Formula & Space group & System & Functional & Remark & Result & expt. \\
\hline
GaIr4Y4 & C2/m & neutral vacancy on the Y sublattice (6-fold site), 27-atom simulation cell & r2SCAN+SOC & - & near-Fermi-level density of states (DOS, window half-width ≈ 0.4 eV) 0.595 states/eV per atom & - \\
Na7PbLi8S8 & Cm & middle pair & vdW-DF2 & doubtful: it includes the strain energy of another functional's geometry & pair binding energy (negative = bound) -0.992 eV & - \\
MnAl & P4/mmm & Hg substituting for Al, 1 in 16 & BEEF-vdW & doubtful: it includes the strain energy of another functional's geometry & energy of substitution 2.41 eV & - \\
HgSb2 & I4_1/amd & (110) facet, thickness t = 6.2 Å & PBEsol & doubtful & near-Fermi-level density of states (DOS, window half-width ≈ 0.2 eV) 0.693 states/eV per atom & - \\
LaPTe & Pnma & - & PBEsol & - & bulk modulus 66 GPa & - \\
MgN4Zr3 & I4/mmm & P atom occupying a N lattice site (next to 2 Mg and 4 Zr), 1 of 20 replaced & BEEF-vdW & - & near-Fermi-level density of states (DOS, window half-width ≈ 0.4 eV) 0.226 states/eV per atom & - \\
SrPb2Te3 & P-3m1 & - & PBEsol & - & calculated bandgap 1.12 eV & - \\
In2AlSb3 & Pmmn & - & PBEsol & - & formation energy per atom 0.01 eV/atom & - \\
Ti2Co & I4/mcm & neutral Co vacancy, 24-atom cell & HSE06 & - & near-Fermi-level density of states (DOS, window half-width ≈ 0.4 eV) 0.838 states/eV per atom & - \\
NbPdRh2 & P4/mmm & Zn atom occupying a Pd lattice site, 1 of 8 replaced & HSE06 & - & near-Fermi-level density of states (DOS, window half-width ≈ 0.4 eV) 0.443 states/eV per atom & - \\
MgPbSn2Te4 & P2/m & Sb atom occupying a Pb lattice site, 1 of 4 replaced & r2SCAN+rVV10 & doubtful & total spin magnetic moment of the cell 0.310 μ_B; maximum site-projected spin moment 0.115 μ_B & - \\
TiRh3 & Pm-3m & Y substituting for Ti, 25% Y & LDA (VWN) & - & near-Fermi-level density of states (DOS, window half-width ≈ 0.4 eV) 0.952 states/eV per atom & - \\
F14Li3STl12 & P1 & - & r2SCAN & - & maximum site-projected spin moment 0.346 μ_B & - \\
PdRh5Y6 & Cmmm & (010) facet, thickness t = 21.5 Å & vdW-DF3-opt2 & - & electron work function 3.73 eV & - \\
La3P2 & R-3m & (11-20) facet, thickness t = 4.1 Å & HSE06 & doubtful: it includes the strain energy of another functional's geometry & surface formation energy 0.91 J/m^2 & - \\
triclinic CaGe2O5 & - & - & MACE-MPA-0 (machine-learned potential) & doubtful & V/N 11.9 Å3/atom & volume = 11.35 Å³/atom (diffraction) \\